When orthorhombic Ba1 O6 Pb1 Ti2 (Amm2) is calculated with SevenNet-l3i5 (machine-learned potential), the volume is 13.3 Å³ per atom.
We ran PET-OMAD-S (machine-learned potential) on MgZn5O6 (P3m1) (-1% biaxial strain in the (0001) plane) and found that its volume is 11.7 Å³ per atom.
We ran PET-OMAD-S (machine-learned potential) on cubic Sr1 Zn2 (Fd-3m) and found that its volume is 21.5 Å³ per atom. Measurements on Sr1 Zn2 (Imma) find a volume of 24.28 Å³/atom (diffraction).
When triclinic Al1 As6 Ga3 In2 (P1) (biaxial ε∥ = -2.4%, (001) plane) is calculated with GGA-PBEsol (remark: doubtful: it relaxed to a cell whose proportions differ from the given one's by over 8%), the volume is 23.5 Å³ per atom.
We ran r²SCAN on tetragonal Co1 Cu1 Ti2 (P4/mmm) (uniaxial strain ε = +1% along [100]) and found that its volume is 13.6 Å³ per atom.
We ran LDA on Ta2NbAl6 (C222) and found that its volume is 16.2 Å³ per atom.
We ran MACE-MPA-0 (machine-learned potential) on tetragonal nitinol (TiNi) (P4/nmm) and found that its volume is 13.6 Å³ per atom. As measured, TiNi (P21/m) has a volume of 13.73 Å³/atom (diffraction).
When tetragonal perovskite barium titanate (biaxial ε∥ = -0.5%, (100) plane) is calculated with rigid-ion Morse (force field) (remark: doubtful), the volume is 12.8 Å³ per atom. In the lab, unstrained BaTiO3 (P4mm) shows a volume of 12.86 Å³/atom (diffraction).